TiLaSrN3 [C2/c, no. 15] / r²SCAN / shear modulus μ 52 GPa / elastic modulus (E) 134 GPa
WFeO3N [P-1, no. 2] / r2SCAN+U / maximum local moment m_max 3.95 Bohr magnetons / spontaneous magnetization 0.00 T / energetic preference for ferromagnetism over the lowest-lying alternative ordering -32 meV per magnetic atom
Bi2SbAs [Fd-3m, no. 227] / r2SCAN+rVV10 / ρ_calc 8.80 g/cm³ / energy above the convex hull of competing phases 68 meV/atom / cohesive energy Ec 2.70 eV/atom / electronic density of states at the Fermi level N(EF) 0.14 per eV per atom
Ti2Mo2C3 [R-3m] / r²SCAN / logarithmic average phonon frequency ω_log in r2SCAN 30.6 meV / defect-free London length λL with the r2SCAN functional 53 nm / intrinsic coherence length ξ0 from r²SCAN 61 nm / relative spread of the superconducting gap Δk across the Fermi surface in r2SCAN 43 % / λ⟨ω²⟩ (r2SCAN) 1236 meV² / Bc(0 K) 80 mT
Ag2ZrP2O8 [P-3, no. 147] / r2SCAN+rVV10 / net spin moment 0.00 μ_B/atom
Ta2Hf2C2AsP [P-6m2, no. 187] / r²SCAN / ρ_calc 12.17 g/cm³ / energy above the convex hull of competing phases 22 meV/atom / cohesive energy Ec 7.26 eV/atom / electronic density of states at the Fermi level N(EF) 0.122 per eV per atom
Mo4ReSi3 [I4/mcm] / r²SCAN / shear modulus μ 122 GPa / elastic modulus (E) 318 GPa
Hf2TaPt6 [P4/mmm] / r²SCAN / E_form -1.01 eV/atom
Ir3HoO6 [C2/m, no. 12] / r²SCAN (remark: 4f moments left out) / net spin moment 0.00 μ_B/atom
nickel monoxide [Fm-3m, no. 225], start: r²SCAN / spin-polarised G0W0@r2SCAN (with r2SCAN+U's spin-orbit coupling added) / spin–orbit-corrected G₀W₀(r²SCAN) bandgap 3.65 eV / exchange splitting of the conduction band edge from G0W0 on top of r2SCAN including spin-orbit coupling 0.00 eV / r2SCAN+G0W0+SOC separation between the conduction band edge and the lowest unoccupied d state 0.24 eV
TaKSb2O6 [Pa-3, no. 205] / r²SCAN / net spin moment 0.00 μ_B/atom
(SF3)(BF4) [P213] / the Bethe-Salpeter equation for an X-ray absorption spectrum (on r2SCAN's bands) / BSE-calculated cross-section σ at the first peak of the sulfur K-edge NEXAFS spectrum 1.49 Mb
(1 1 0) BeNi2ZrBC surface [I4mm, no. 107], non-spin-polarized / r²SCAN / vacuum work function 3.99 eV
Fe12Y11C18 [I-43m, no. 217] / r²SCAN (remark: the magnetic order is undecided) / maximum local moment m_max 1.51 Bohr magnetons / spontaneous magnetization 0.02 T / abs(P(EF)) 20 % / energetic preference for ferromagnetism over the lowest-lying alternative ordering -16 meV per magnetic atom
GaReSi [P4/nmm, no. 129] / r²SCAN / net spin moment 0.00 μ_B/atom
Ti2ZnMgO6 [R3, no. 146] / r²SCAN / shear modulus μ 81 GPa / elastic modulus (E) 211 GPa
IrNaCs2F6 [Fm-3m, no. 225] / r2SCAN, at 300 K with vibrations / equilibrium volume at 300 K (r2SCAN + phonons) 17.23 Å³ per atom
Ba2TiTa2O6(BO3)2 [R-3] / r2SCANh / calculated minimum vertical gap between the valence and conduction bands 3.35 eV / bandgap calculated with spin–orbit coupling (SOC) 3.35 eV / ρ_calc 5.86 g/cm³ / energy above the convex hull of competing phases 21 meV/atom
Bi2AlGa [I-42d, no. 122] / r2SCAN+rVV10 / calculated VBM–CBM gap 0.00 eV
FeZrTe [F-43m] / HSEsol / E_form -0.35 eV/atom
CaSrBr2F2 [P4mm, no. 99] / r2SCAN+rVV10 / volume per atom 20.4 Å³ per atom
Ga6CdAs4Se4 [P-42m, no. 111] / HSE06 / calculated minimum vertical gap between the valence and conduction bands 1.54 eV
Re2Mo10ThPbSe6S10 [P-1, no. 2] / r²SCAN / ρ_calc 7.27 g/cm³ / energy above the convex hull of competing phases 16 meV/atom / cohesive energy Ec 5.03 eV/atom
NbTa3Tl2O11 [C2/c, no. 15] / G0W0@r2SCAN, before the exciton / calculated G₀W₀ quasiparticle gap (excitonic effects neglected) 3.52 eV
Sn3GeAs4 [Pm-3m, no. 221] / r²SCAN / net spin moment 0.00 μ_B/atom
Rh2CoCu3O6 [C2/m, no. 12] / r2SCAN+U / B0 186 GPa
zinc tungstate [P2/c, no. 13] / r2SCANh / calculated VBM–CBM gap 4.20 eV
caesium telluride [Pnma, no. 62], temperature: 600, bands: hse06, doping: 21 / Boltzmann transport at a constant relaxation time (r2SCAN's bands fitted to HSE06's, with spin-orbit coupling) / maximum n-type power factor at 600 K (τ = 10 fs) 6.4 μW/(cm K²) / best-axis power factor S²σ at optimal electron doping at 600 K for a relaxation time of 10 fs 7.6 μW/(cm K²) / n-type power factor anisotropy at 600 K (best-axis peak over worst-axis value at the same doping) 1.6 / thermopower at 600 K for hole doping of 10²¹ cm⁻³ within the constant scattering time approximation 125 μV/K / hole conductivity effective mass at p = 10²¹ cm⁻³ and 600 K 6.63 m_e / hole complexity factor at 600 K and p = 10²¹ cm⁻³ 0.2
W3TaMg3Cs3O16 [R3c, no. 161] / r2SCAN+U / ρ_calc 5.09 g/cm³ / energy above the convex hull of competing phases 71 meV/atom
orthorhombic lanthanum scandate [Pnma, no. 62] / HSE06 / volume per atom 13.2 Å³ per atom; vs experiment: volume = 13.31 Å³/atom (diffraction)
GeSbTe3 [R-3], temperature: 600, bands: hse06, carriers: holes, doping: 19 / AMSET without the carriers' screening of phonons (r2SCAN's bands fitted to HSE06's, with spin-orbit coupling) / AMSET-predicted Seebeck coefficient α at nh = 10¹⁹ cm⁻³ and T = 600 K 440 μV/K / (S²σ)_max for hole doping (AMSET, T = 600 K) 23.0 μW/(cm K²) / maximum p-type power factor along the best axis at 600 K from AMSET 26.3 μW/(cm K²) / p-type power factor anisotropy at 600 K (AMSET, best-axis peak over worst-axis value at the same doping) 1.6 / ZT_max (p-type, T = 600 K, κph assumed) 0.89
KBa2CrO8P [R3m, no. 160] / HSE06 / net spin moment 0.00 μ_B/atom